DFT results

Crystal  Space group  System  Method  Calculated minimum direct energy gap [eV]  E_strained − E_unstrained [meV/atom]  Shearing stress (τ) [GPa]  observed
orthorhombic Ta2O5  Cmmm, #65  +5.4% shear strain between [001] and [100]  HSE  4.162  8.537  3.691  unstrained Ta2O5 (Amm2): band gap = 4.0 eV (powder, diffuse reflectance)